DFT results

compound	space group	system	functional	remark	highest zone-center phonon [cm⁻¹]	measured
cubic Cu3SbS4	P-43m	uniaxial [111] strain of +2.4%	PET-OMat-S (machine-learned potential)	without LO-TO splitting	287	Cu3SbS4 (I-42m): highest zone-centre phonon = 340 cm⁻¹ (nanostructure, micro-Raman)
orthorhombic Ta2Au	Fmmm	-	PBEsol	without LO-TO splitting	182	-
orthorhombic ordered Cd0.5Zn0.5Se0.5Te0.5	I212121	-	CHGNet 0.3.0+D3(BJ) (machine-learned potential)	without LO-TO splitting	182	-
monoclinic LaNi2B2	C2/c	-	MACE-MPA-0 (machine-learned potential)	without LO-TO splitting	626	-
TiRh5	Cmmm	-	r²SCAN	without LO-TO splitting	257	-
orthorhombic TiWCoCu	Pmmm	+2% uniaxial deformation along [001], cell otherwise fixed	MACE-MPA-0 (machine-learned potential)	without LO-TO splitting	242	-
tetragonal FeIr2Cd3	P4/mmm	lattice fixed to that of FeIr2Al3	r²SCAN	without LO-TO splitting	338	-
L12 Pt3Sn	Pm-3m	-	WC	without LO-TO splitting	174	-
rhombohedral Ba2BiI	R-3m	-	PBEsol	without LO-TO splitting	102	-
monoclinic Pt3TeS3Se2	Cm	-	r²SCAN+D3(BJ)	without LO-TO splitting	310	-
K2NiF4-type barium orthostannate	-	shear strain of +4.5% between the [001] and [100] directions	rigid-ion Morse (force field)	without LO-TO splitting	681	-
orthorhombic PbGe3Si	Imm2	uniaxial [010] strain of +3%	r²SCAN	without LO-TO splitting	422	-
tetragonal ordered In2Sb0.5P0.5Bi	I-4	biaxial ε∥ = +2%, (001) plane	PBEsol	without LO-TO splitting	279	-
tetragonal Rb2AsCl5	I4mm	lattice fixed to that of Rb2AsBr5	r²SCAN	without LO-TO splitting	370	-
monoclinic Ti2MoC	C2/m	-	PBEsol	without LO-TO splitting	662	-
Mg2LaTaO6	R-3	-	PBEsol	without LO-TO splitting	761	-
triclinic CuAgIn2Se2Te2	P1	shear strain of +1.5% between the [010] and [100] directions	PBEsol	without LO-TO splitting	201	-
monoclinic IBr (iodine monobromide)	P21/c	at p = 3 GPa	rVV10	without LO-TO splitting	203	-
CaAlF6	Fm-3m	-	LDA	without LO-TO splitting	641	-
orthorhombic BaSrCdF6	Imm2	-	r²SCAN	without LO-TO splitting	358	-
ScYN2	P-3m1	-	PET-OMAD-S (machine-learned potential)	without LO-TO splitting	610	-
cubic MgPtCuIn	F-43m	-	PBEsol+SOC	without LO-TO splitting	259	-
cubic Pt7Ag	Fm-3m	lattice fixed to that of Pt7Ni	PBEsol	without LO-TO splitting	238	-
tetragonal MgCu2SiS4	I-42m	-	r²SCAN+D3(BJ)	without LO-TO splitting	512	-